Calculated properties

1. CaSbO<sub>2</sub>Cl (P2<sub>1</sub>/m): revTPSS theoretical band gap 3.44 eV
2. SrIn<sub>2</sub>I<sub>4</sub> (C2/m), at 4 GPa: DFT-HSE06 theoretical band gap 2.14 eV
3. ordered CdSe<sub>0.6</sub>Te<sub>0.4</sub> (Imm2), with the lattice vectors of Hg<sub>5</sub>Se<sub>3</sub>Te<sub>2</sub>: DFT-HSE06 theoretical band gap 1.28 eV [lab value: CdSe0.6Te0.4 (hexagonal, P63mc): band gap = 1.55 eV (film, optical absorption)]
4. NbSe<sub>2</sub> (C2/m): optB86b-vdW theoretical band gap 0.00 eV [lab value: NbSe2 (P63/mmc): band gap = 0 eV (a metal, no gap)]
5. La<sub>2</sub>IrAg (P2<sub>1</sub>/m): DFT-PBEsol theoretical band gap 0.00 eV
6. NbRu (Cmmm): DFT-HSE06 theoretical band gap 0.00 eV
7. Mo3WO12 (P1): AM05 theoretical band gap 1.78 eV
8. Ga2Se2Te (R-3m): DFT-HSE06 theoretical band gap 0.00 eV
9. PtTi<sub>2</sub>S<sub>3</sub>Se<sub>3</sub> (P3m1), with the lattice vectors of PtZr<sub>2</sub>S<sub>3</sub>Se<sub>3</sub>: r2SCAN+rVV10 theoretical band gap 0.25 eV
10. Ti4Ta4SiGe3 (Amm2): DFT-HSE06 theoretical band gap 0.00 eV
11. wurtzite BeSe (P63mc): DD-r2SCANH theoretical band gap 4.61 eV [lab value: BeSe (F-43m): band gap = 4.2 eV]
12. AgIn<sub>2</sub>PSe<sub>2</sub> (I-4m2), +1% biaxial strain in (001), no Poisson relaxation: CAM-B3LYP theoretical band gap 3.36 eV